First-principles data

MnSeTe in P2₁/c, +1.2% [001] uniaxial strain / DFT-PBEsol / theoretical bandgap energy 0.0 eV
ordered Mo₀.₅W₀.₅S₂ in C2/m, biaxial ε_∥ = +1%, (100) plane / PBE+D3(BJ) / theoretical bandgap energy 0.8 eV; vs lab value: unstrained Mo0.5W0.5S2 (alloy, P63/mmc): band gap = 1.4 eV (photoluminescence at ambient conditions)
Ba₂SnPbO₆ in I4/m / DFT-PBEsol / theoretical bandgap energy 0.4 eV
ordered ZnS₀.₅Se₀.₅ in Cm, biaxial ε_∥ = -0.5%, (100) plane / HSE06@PBE / theoretical bandgap energy 2.8 eV
ordered Sn₀.₂₅Ge₀.₂₅Si₀.₅O₂ in Imm2, biaxial ε_∥ = +1%, (010) plane / DFT-HSE06 / theoretical bandgap energy 4.3 eV
WMoO6 in P4mm, -0.5% biaxial strain in the (001) plane / PBEsol0 / theoretical bandgap energy 1.9 eV
VPF in Cmmm / DFT-HSE06 (remark: not the ground state) / theoretical bandgap energy 0.0 eV
SnZnTe₂, two-dimensional crystal / PBE0@PBE / theoretical bandgap energy 2.4 eV
cristobalite-type BPO₄, biaxial ε_∥ = +1.6%, (001) plane / PBEsol+D3(BJ) / theoretical bandgap energy 7.4 eV
ordered Sn₀.₅Si₀.₅O₂ in I4₁md / r2SCAN0 / theoretical bandgap energy 5.6 eV
GaScO₃ in Cm, in the unit cell of GaAlO₃ / r2SCAN+D3(BJ) / theoretical bandgap energy 3.9 eV
ordered In₀.₅AlGa₀.₅O₃ in R3 / BLYP+D3(BJ) / theoretical bandgap energy 3.0 eV
wurtzite GaAs in P63mc, +1.2% uniaxial strain along [0001] / DFT-PBEsol / theoretical bandgap energy 0.3 eV; vs lab value: unstrained GaAs (phase not stated): band gap = 1.43 eV (near room temperature)
ZrN in P63/mmc, +1% uniaxial strain along [0001] / rev-vdW-DF2 / theoretical bandgap energy 0.0 eV; vs lab value: unstrained ZrN (NaCl type, Fm-3m): band gap = 0 eV (a metal, no gap)
GaBO₂S in Ima2, +2.4% [010]/[001] shear strain / DFT-r2SCAN / theoretical bandgap energy 2.1 eV
ordered Cs₀.₅Rb₀.₅SrI₃ in P4/mmm / DFT-PBEsol / theoretical bandgap energy 3.4 eV